First-principles data

We ran HSEsol on Hf3CSb (Cmcm) and found that its density of states within about 0.4 eV of the Fermi level is 0.317 states/eV per atom. We ran r²SCAN on Fe on the vanadium site in A15 V3Co (1/24 substitution) (remark: doubtful: the average over energy may be far from the value at the Fermi level itself, and can even change the other way) and found that its density of states within about 0.4 eV of the Fermi level is 1.011 states/eV per atom. We ran HSE06+D3 on an atomically thin sheet of HfPt2S2Se4 (C2/m, #12) (2-layer stack) and found that its mean distance to the nearest neighbour is 2.468 Å, its height between the outermost atoms is 9.233 Å and its mean spacing of the layers is 5.963 Å. We ran r²SCAN on FeNi2 (P-62m, #189) and found that its density of states within about 0.4 eV of the Fermi level is 0.795 states/eV per atom, its spin polarisation near the Fermi level is -66.17 % and its largest spin moment on one atom is 3.023 μB. We ran r²SCAN on a neutral H interstitial in BaRh2B2 (I4/mmm, #139) (25-atom simulation cell, with respect to the elemental phases) and found that its formation energy is -0.5 eV. When As on the Te site (site 2 of 3) in Hf2STe3 (Pm, #6) (1/12 substitution) is calculated with rVV10, the density of states within about 0.4 eV of the Fermi level is 0.243 states/eV per atom. When MgIrGe (P4/nmm, #129) is calculated with PET-OMat-S (machine-learned potential), the volume is 18 Å³ per atom. We ran PET-MAD-S 1.6 (machine-learned potential) on Sn on the Al site in Pt2PdAl (Fmmm, #69) (1/8 substitution) and found that its substitution energy is 1.3 eV. We ran HSE06+D3(BJ) on Mg2Al2Se3Te2 (P-3m1) and found that its computed widest gap near the Fermi level is 2.596 eV and its computed gap between filled and empty levels is 2.596 eV. We ran PBEsol on C substituting for N (site 2 of 4) in Ga5Al3N4P4 (R3m) (1 in 12) and found that its substitution energy is 2.3 eV. When the neutral Br vacancy in a sheet of AgBrCl (36-atom simulation cell, with respect to the elemental phases) is calculated with r²SCAN, the formation energy is 0.7 eV. We ran PBEsol on UAsS (P4/nmm, #129) and found that its lattice constant a is 3.800 Å and its lattice constant c is 7.932 Å. Experimentally, it has a = 3.884, c = 8.176 Å (X-ray powder diffraction). We ran HSE06 on the (010) surface of CaSn2S5 (P-1) (12.8 Å film) and found that its computed smallest direct gap is 1.840 eV. When Zr3Co2PdAl3 (P-62m, #189) is calculated with PBEsol, the density of states within about 0.2 eV of the Fermi level is 0.552 states/eV per atom, the shear modulus (Hill average) is 64.00 GPa, the Young's modulus (Hill average) is 168.4 GPa, the elastic constant C11 is 237.0 GPa, the elastic constant C12 is 87.83 GPa and the elastic constant C13 is 135.3 GPa. When the Ta6VFe(100) surface (I4/mmm, #139) (11.2-Å-thick slab) is calculated with HSE06, the work function is 4.8 eV. We ran r2SCAN+D3(BJ)-ATM on Bi on the S site (site 2 of 6) in Hg2Zn5S6Te (R3m, #160) (1/18 substitution) (remark: doubtful) and found that its net spin moment of the cell is 0.472 μB and its largest spin moment on one atom is 0.124 μB. We ran SOGGA on the neutral Au vacancy (site 3 of 4) in La3Au8Al3 (P-1, #2) (28-atom simulation cell, with respect to the elemental phases) (remark: doubtful: it includes the strain energy of another functional's geometry) and found that its formation energy is 1.9 eV. We ran r²SCAN on the neutral F self-interstitial in artroeite (H2PbAlO2F3) (36-atom simulation cell, with respect to the elemental phases) and found that its formation energy is 0.0 eV. We ran PBEsol on the neutral Cl vacancy (site 1 of 3) in La4CoCl5 (C2/m, #12) (calculated in a cell of 30 atoms) and found that its computed gap between filled and empty levels is 0.000 eV. We ran HSE03 on Mo6PtNi (P4/mmm) and found that its density of states within about 0.4 eV of the Fermi level is 0.732 states/eV per atom. When the CsAuF6(11-20) surface (R-3m, #166) (16.1-Å-thick slab) is calculated with PBEsol, the electron affinity is 6.4 eV. When the neutral Rh vacancy in RhCuZn6 (Pmm2, #25) (32-atom simulation cell, with respect to the elemental phases) is calculated with HSE06 (remark: doubtful: it includes the strain energy of another functional's geometry), the formation energy is 2.0 eV. When Mg on the Ga site in a sheet of InGaSSe (1/9 substitution) is calculated with r²SCAN, the ionization energy is 6.1 eV. We ran TASK on a (100) film of BaAl2S4 (about 8 Å thick (on the ordered crystal's own axes), with Se for the outermost S) and found that its ionization energy is 6.6 eV. When the neutral Ga self-interstitial in AgGaTe2 (P-4m2, #115) (32-atom simulation cell, with respect to the elemental phases) is calculated with PBEsol, the formation energy is 0.9 eV. We ran PBEsol on ZnCdS2 (Pm, #6) and found that its electron effective mass is 0.14 electron masses. When La2CuZn4Al3 (P-4m2, #115) is calculated with r2SCAN+SOC, the density of states within about 0.4 eV of the Fermi level is 0.455 states/eV per atom. When the PbBiO2Cl(110) surface (Cmcm, #63) (20.4-Å-thick slab) is calculated with PET-MAD-S 1.6+D3(BJ) (machine-learned potential), the surface energy is 0.6 J/m². When Mg4AsSe2I (I-4, #82) is calculated with rVV10 (remark: doubtful: it includes the strain energy of another functional's geometry), the formation energy is -1.0 eV per atom. We ran r2SCAN+D3(BJ) on a sheet of InSiTe3 (P-31m) (2 layers) and found that its electron affinity is 4.5 eV. When the MgZn3Se3Te(11-20) surface (R3m, #160) (8.2-Å-thick slab) is calculated with HSE06, the computed smallest direct gap is 2.842 eV. We ran r²SCAN on Ni3CuAl2 (P4/mmm, #123) and found that its volume is 11 Å³ per atom.